First-principles data

Pt2B in #58, at 4 GPa | PBEsol | electronic DOS in a window of about ±0.2 eV centered on the Fermi energy 0.250 states/eV per atom
Sr2MgNbO6 in C2/m, +3% biaxial strain in the (001) plane, other dimensions held | r2SCAN | average distance from each atom to its closest neighbor 2.146 Å | smallest first-neighbour distance of niobium 1.995 Å | maximum first-shell Nb–neighbour separation r_max 1.995 Å
SnCd4Se5 in #82 | r2SCAN | V/N 30.6 Å³/atom
NbTe in P63/mmc | r2SCAN | Debye temperature ΘD from the average sound velocity 343.2 K
Ba2CuSi2O7 in P-421m | r²SCAN0 | computed energy gap 5.13 eV
TaWN2 in Imm2 | MACE-MPA-0 (machine-learned potential) | V/N 10.3 Å³/atom
TlI-type tin monosulfide, +1% biaxial strain in the (001) plane | PBEsol | V/N 23.4 Å³/atom; vs lab value: unstrained SnS (Pnma): volume = 24.31 Å³/atom (diffraction)
chlorine in #64 | HSE06+D3 | computed smallest direct gap 4.410 eV | relative energy vs. the I-43m polymorph -65.74 meV atom⁻¹
AgCuBi in I4/mmm, on the lattice of AgCuSn | WC | computed energy gap 0.00 eV
CdI3 in #5 | HSE06 (remark: doubtful: it includes the strain energy of another functional's geometry) | ΔHf -0.62 eV/atom
Ta3Os in Pm-3n | PET-OMat-S (machine-learned potential) | ΔHf -0.32 eV/atom
Ag2PdSe in #63, -2.25% biaxial strain in the (001) plane, other dimensions held | HSE06 | computed energy gap 0.00 eV
BiCdAl3 in #11 | BEEF-vdW | electronic DOS in a window of about ±0.2 eV centered on the Fermi energy 0.477 states/eV per atom
AgCuBr6 in R-3 | SevenNet-l3i5 (machine-learned potential) (remark: doubtful: it relaxed to a cell whose proportions differ from the given one's by over 8%) | elastic stiffness constant C11 15.68 GPa | elastic stiffness constant C12 12.63 GPa | elastic stiffness constant C13 12.88 GPa | elastic stiffness constant C33 22.92 GPa | elastic stiffness constant C44 -13.06 GPa
MoV7 in #123 | r2SCAN | theoretical density 6.925 g/cm3 | average distance from each atom to its closest neighbor 2.599 Å | lattice constant a 4.251 Å | unit-cell edge length c 6.004 Å | d_avg (V site to first-shell neighbours) 2.722 Å
iron distannide in #70 | BLYP | computed energy gap 0.00 eV
NiIr3 in #123 | AM05 | electronic DOS in a window of about ±0.2 eV centered on the Fermi energy 1.160 states/eV per atom | mean Fermi speed 3.967 10⁵ m/s
Pd2ZrSi3 in #139, on the lattice of ZrNi2Si3 | vdW-DF-cx | electronic DOS in a window of about ±0.4 eV centered on the Fermi energy 0.310 states/eV per atom
NbZr2CrN4 in #119, spins alternating (101) planes | HSE06 | computed energy gap 0.00 eV
Pd3Ca2As in #166 | TM (remark: doubtful: it includes the strain energy of another functional's geometry) | ΔHf -0.73 eV/atom
MnLaNP in #129 | LDA | magnetic moment 0.09 μB/atom
AlB2-type CrB2 in P6/mmm, +2% biaxial strain in the (0001) plane | AM05 | V/N 7.4 Å³/atom; vs lab value: unstrained CrB2 (P6/mmm): volume = 7.82 Å³/atom (diffraction)
Zr3S5Se in #156 | r²SCAN+D3(BJ) | theoretical density 4.127 g/cm3 | average distance from each atom to its closest neighbor 2.595 Å | lattice constant a 3.582 Å | unit-cell edge length c 18.58 Å | ⟨d⟩ from the Zr site to its 6 NNs 2.603 Å
wurtz-stannite copper zinc silicon sulfide, +1.5% uniaxial strain along [010] | r2SCAN | V/N 18.0 Å³/atom; vs lab value: unstrained Cu2ZnSiS4 (Pmn21): volume = 18.26 Å³/atom (296 K, diffraction)
SnFeNbLi in #216 | r²SCANh | computed energy gap 1.32 eV
RaIrPtSe6 in P312 | HSE06 | computed energy gap 0.00 eV
Cr3V2 in #139, -3% biaxial strain in the (001) plane, other dimensions held | LAK | electronic DOS in a window of about ±0.2 eV centered on the Fermi energy 0.603 states/eV per atom
ZnCdSeTe in #9 | LDA (remark: doubtful: it includes the strain energy of another functional's geometry) | ΔHf -0.47 eV/atom
GaMnCu2 in #225 | PBEsol+DMFT | largest persistent d-electron local moment in the paramagnet 3.379 μ_B | largest instantaneous d-electron local moment 3.543 μ_B
TaBiSr2O6 in #225 | MGGAC | electron effective mass 0.70 mₑ
AuSr2O2I in #166, on the lattice of Ba2AuO2I | PBEsol | computed smallest direct gap 2.375 eV
Te in P41 | rev-vdW-DF2 | polycrystalline shear modulus in the Voigt-Reuss-Hill approximation 16.46 GPa | VRH-averaged elastic modulus E 37.85 GPa | Poisson's ratio (Voigt–Reuss–Hill average) 0.149; vs lab value: Te (P3121): shear modulus = 16.7 GPa (polycrystal, 298 K); Te (hexagonal, P3121): Poisson's ratio = 0.33; Te (trigonal, P3121): Young's modulus = 43 GPa